DFT results

## moissanite-6H (silicon carbide), +1.2% biaxial strain in the (11-20) plane
EDIP (force field) results
V/N: 10.6 Å³/atom
measured: unstrained SiC (6-layer polytype, P63mc): volume 10.36 Å³/atom (diffraction)

## fluorite-type PtSn2
GGA-PBEsol results
V/N: 22.4 Å³/atom
measured: volume 22.19 Å³/atom (diffraction)

## NaYbTe2 (R-3m)
GGA-PBE results
V/N: 31.3 Å³/atom

## PdAsSe (Immm), at 5 GPa
rev-vdW-DF2 results
V/N: 18.0 Å³/atom
measured: PdAsSe (P213) at ambient pressure: volume 18.87 Å³/atom (diffraction)